Relaxed structures from a DFT study of interstitial Pd in SiO2 (P3221)

They can include metastable forms and reference structures, such as a clean host or a free molecule. Learned potentials proposed many of the starting structures, and made any amorphous part.

A periodic cell (O48PdSi24), relaxed in r2SCAN with forces of up to 0.10 eV/Å left:
73
Lattice="-4.9196 -8.521 0 -9.8392 0 0 0 0 -10.8317" pbc="T T T"
O -12.034 -5.973 -10.218
O -7.037 -5.963 -10.164
O -4.63 -2.11 -10.241
O -9.538 -1.731 -10.216
Pd -4.328 -0.013 -9.974
O -2.121 -2.537 -9.689
O -4.623 -6.798 -9.642
O -9.538 -6.44 -9.635
O -7.117 -2.58 -9.632
Si -6.08 -6.548 -8.994
Si -11.053 -6.396 -9.016
Si -3.569 -2.382 -8.998
Si -8.574 -2.24 -9.021
O -6.641 -7.938 -8.386
O -11.517 -7.805 -8.384
O -4.074 -3.784 -8.372
O -9.143 -3.579 -8.339
O -8.457 -1.086 -7.899
O -5.997 -5.459 -7.8
O -11.048 -5.307 -7.832
O -3.475 -1.362 -7.723
Si -12.44 -8.478 -7.237
Si -5.052 -4.299 -7.191
Si -10.06 -4.216 -7.174
Si -2.651 -0.052 -7.217
O -8.555 -7.43 -6.628
O -13.367 -7.336 -6.588
O -5.96 -3.093 -6.618
O -10.988 -3.091 -6.498
O -9.104 -4.911 -6.071
O -6.587 -0.6 -6.087
O -4.156 -4.87 -5.973
O -1.689 -0.555 -6.014
Si -8.575 -6.307 -5.455
Si -13.45 -6.266 -5.383
Si -6.061 -1.984 -5.445
Si -1.186 -1.94 -5.363
O -7.094 -6.102 -4.848
O -9.533 -1.719 -4.798
O -4.627 -1.728 -4.755
O -12.007 -6.026 -4.71
O -9.55 -6.795 -4.262
O -4.619 -6.839 -4.265
O -7.08 -2.506 -4.303
O -2.169 -2.41 -4.168
Si -6.096 -6.595 -3.672
Si -8.535 -2.261 -3.655
Si -10.982 -6.54 -3.57
Si -3.651 -2.206 -3.559
O -6.604 -7.978 -3.023
O -9.078 -3.649 -3.045
O -11.495 -7.925 -2.918
O -4.17 -3.603 -2.938
O -6.027 -5.451 -2.534
O -8.475 -1.165 -2.472
O -10.883 -5.423 -2.403
O -3.636 -1.08 -2.388
Si -7.563 -8.461 -1.807
Si -5.127 -4.314 -1.847
Si -9.98 -4.213 -1.83
Si -7.538 -0.049 -1.792
O -8.361 -7.127 -1.318
O -6.142 -3.239 -1.2
O -10.927 -3.054 -1.224
O -13.388 -7.433 -1.135
O -4.214 -4.94 -0.672
O -9.006 -4.722 -0.642
O -6.646 -0.75 -0.639
O -1.705 -0.569 -0.639
Si -3.654 -6.289 -0.001
Si -8.478 -6.122 -0.034
Si -6.152 -2.152 -0.014
Si -1.16 -1.964 -0.03

A periodic cell (O48PdSi24), relaxed in r2SCAN with forces of up to 0.12 eV/Å left:
73
Lattice="-4.9196 -8.521 0 -9.8392 0 0 0 0 -10.8317" pbc="T T T"
Si -8.488 -6.278 -10.792
Pd -14.548 -8.19 -10.693
O -11.927 -5.963 -10.215
O -9.656 -2.016 -10.205
O -4.663 -1.741 -10.202
O -7.037 -5.977 -10.149
O -2.281 -2.675 -9.66
O -7.124 -2.471 -9.726
O -9.502 -6.763 -9.633
O -4.488 -6.386 -9.426
Si -10.982 -6.51 -9.03
Si -6.047 -6.434 -8.953
Si -8.564 -2.319 -9.034
Si -3.709 -2.279 -9.016
O -11.55 -7.892 -8.413
O -6.493 -7.897 -8.408
O -8.993 -3.695 -8.327
O -4.314 -3.584 -8.311
O -8.534 -1.128 -7.939
O -3.513 -1.111 -7.922
O -10.906 -5.419 -7.833
O -6.148 -5.391 -7.722
Si -12.508 -8.513 -7.271
Si -7.48 -8.507 -7.278
Si -9.971 -4.281 -7.18
Si -5.176 -4.253 -7.123
O -8.389 -7.314 -6.698
O -13.441 -7.374 -6.612
O -10.9 -3.109 -6.576
O -6.139 -3.149 -6.461
O -6.666 -0.621 -6.101
O -1.689 -0.613 -6.072
O -9.05 -4.874 -5.993
O -4.166 -4.874 -6.02
Si -8.471 -6.282 -5.462
Si -13.456 -6.274 -5.425
Si -6.14 -1.958 -5.374
Si -1.164 -1.989 -5.416
O -11.966 -6.079 -4.828
O -7.039 -6.066 -4.76
O -4.64 -1.746 -4.822
O -9.563 -1.724 -4.745
O -9.476 -6.902 -4.369
O -2.183 -2.494 -4.267
O -4.588 -6.793 -4.239
O -7.1 -2.378 -4.147
Si -10.922 -6.637 -3.723
Si -6.041 -6.554 -3.584
Si -3.654 -2.256 -3.65
Si -8.578 -2.17 -3.543
O -11.398 -8.062 -3.133
O -4.172 -3.634 -2.999
O -6.551 -7.941 -2.922
O -9.075 -3.557 -2.897
O -10.772 -5.544 -2.549
O -3.607 -1.121 -2.499
O -5.997 -5.42 -2.434
O -8.539 -1.008 -2.406
Si -12.376 -8.427 -1.896
Si -9.974 -4.361 -1.828
Si -5.088 -4.24 -1.808
Si -2.616 -0.06 -1.811
O -13.045 -7.015 -1.475
O -11.062 -3.365 -1.168
O -6.04 -3.073 -1.214
O -8.391 -7.433 -1.087
O -9.018 -4.924 -0.655
O -1.741 -0.857 -0.693
O -6.607 -0.556 -0.676
O -4.162 -4.793 -0.611
Si -13.402 -6.197 -0.039
Si -11.129 -2.259 -0.013
Si -6.112 -1.96 -0.046

A periodic cell (O48PdSi24, charge -2), relaxed in r2SCAN with forces of up to 0.50 eV/Å left:
73
Lattice="-4.9196 -8.521 0 -9.8392 0 0 0 0 -10.8317" pbc="T T T"
Si -8.576 -6.224 -10.765
Si -6.317 -2.358 -10.825
Si -13.356 -6.259 -10.71
O -6.963 -6.03 -10.261
O -4.849 -2.117 -10.201
O -9.657 -1.648 -10.201
O -11.96 -5.89 -10.05
O -2.281 -2.45 -9.789
O -4.561 -6.768 -9.582
O -7.337 -2.723 -9.643
Si -10.701 -6.517 -9.111
O -9.178 -5.86 -9.132
Si -3.709 -2.321 -9.075
Si -6.071 -6.517 -9.043
Si -8.732 -2.202 -8.994
O -11.249 -7.935 -8.373
O -6.608 -7.897 -8.373
O -4.071 -3.68 -8.288
O -9.485 -3.33 -8.178
O -3.663 -1.12 -7.997
O -8.404 -0.999 -7.982
O -5.998 -5.414 -7.837
O -11.107 -5.527 -7.726
Si -12.321 -8.447 -7.319
Si -2.664 -0.06 -7.294
Si -10.165 -4.38 -7.154
Si -5.072 -4.282 -7.175
O -13.237 -7.255 -6.744
O -6.001 -3.103 -6.568
O -8.481 -7.506 -6.508
O -11.143 -3.431 -6.239
O -1.73 -0.824 -6.219
O -9.006 -4.934 -6.136
O -6.642 -0.611 -6.052
O -4.187 -4.871 -5.959
Si -13.398 -6.282 -5.485
Si -8.533 -6.301 -5.437
Si -1.252 -2.097 -5.359
Si -6.106 -1.98 -5.41
O -7.063 -6.08 -4.803
O -9.585 -1.808 -4.849
O -12.032 -6.028 -4.68
O -4.662 -1.736 -4.737
O -4.598 -7.012 -4.498
O -9.562 -6.748 -4.27
O -7.115 -2.477 -4.251
O -2.211 -2.319 -4.079
Si -5.982 -6.671 -3.749
Si -8.596 -2.234 -3.648
Si -10.981 -6.515 -3.549
Si -3.684 -2.067 -3.487
O -6.451 -8.081 -3.142
O -9.083 -3.601 -2.969
O -11.495 -7.919 -2.917
O -5.662 -5.525 -2.674
O -4.166 -3.403 -2.74
O -8.566 -1.039 -2.56
O -10.911 -5.366 -2.426
O -3.689 -0.829 -2.449
Si -7.5 -8.271 -1.886
Si -5.042 -4.364 -1.785
Si -9.976 -4.221 -1.754
Si -7.548 -0.043 -1.793
O -7.956 -6.782 -1.573
O -10.955 -3.03 -1.227
O -6.234 -3.493 -1.125
O -13.286 -7.429 -1.016
O -6.753 -0.981 -0.729
O -1.755 -0.52 -0.705
O -4.095 -4.935 -0.62
O -9.049 -4.721 -0.571
Si -1.247 -1.907 -0.078
Pd -9.958 -8.019 -0.04

A periodic cell (O48PdSi24, charge +4), relaxed in HSE06 with forces of up to 0.15 eV/Å left:
73
Lattice="-4.9196 -8.521 0 -9.8392 0 0 0 0 -10.8317" pbc="T T T"
O -7.044 -5.963 -10.198
O -4.684 -1.94 -10.194
O -9.508 -1.811 -10.186
O -12.038 -5.819 -10.121
Pd -9.712 -8.52 -9.925
O -4.584 -6.724 -9.681
O -9.6 -6.579 -9.653
O -7.121 -2.713 -9.744
O -2.128 -2.563 -9.664
Si -6.016 -6.448 -9.029
Si -3.54 -2.363 -8.999
Si -8.53 -2.337 -9.029
Si -11.115 -6.286 -8.926
O -11.4 -7.846 -8.471
O -6.552 -7.824 -8.396
O -9.092 -3.675 -8.35
O -3.638 -0.867 -8.259
O -4.029 -3.579 -8.145
O -5.99 -5.307 -7.905
O -8.309 -1.171 -7.945
O -10.989 -5.315 -7.697
Si -7.564 -8.391 -7.3
Si -7.456 -0.006 -7.276
Si -5.083 -4.263 -7.103
Si -9.978 -4.183 -7.107
O -13.33 -7.366 -6.703
O -8.559 -7.277 -6.726
O -6.012 -3.095 -6.515
O -10.875 -3.008 -6.499
O -6.484 -0.55 -6.129
O -1.893 -0.635 -6.128
O -9.055 -4.816 -5.967
O -4.231 -4.969 -5.943
Si -8.568 -6.256 -5.461
Si -13.52 -6.382 -5.427
Si -6.077 -1.931 -5.408
Si -1.203 -1.882 -5.375
O -7.086 -6.134 -4.848
O -12.086 -6.18 -4.725
O -4.638 -1.716 -4.715
O -9.613 -1.504 -4.694
O -4.702 -7.015 -4.326
O -9.562 -6.823 -4.322
O -7.165 -2.355 -4.301
O -2.159 -2.38 -4.18
Si -6.133 -6.624 -3.652
Si -10.993 -6.605 -3.619
Si -3.643 -2.266 -3.568
Si -8.596 -2.149 -3.592
O -4.11 -3.708 -3.053
O -9.151 -3.562 -3.083
O -11.397 -7.989 -2.9
O -6.822 -7.865 -2.888
O -5.958 -5.491 -2.537
O -10.93 -5.442 -2.513
O -8.399 -1.171 -2.312
O -3.646 -1.235 -2.312
Si -10.006 -4.269 -1.926
Si -5.051 -4.332 -1.919
Si -7.453 0 -1.751
Si -2.649 -0.127 -1.726
O -6.054 -3.191 -1.336
O -13.228 -7.348 -1.097
O -10.917 -3.225 -1.127
O -8.953 -4.947 -0.878
O -8.561 -7.66 -0.758
O -4.176 -4.848 -0.672
O -1.635 -0.707 -0.641
O -6.482 -0.67 -0.542
Si -6.194 -2.232 -0.098
Si -8.462 -6.161 -0.022
Si -3.609 -6.19 -0.004
Si -10.94 -2.083 -0.005
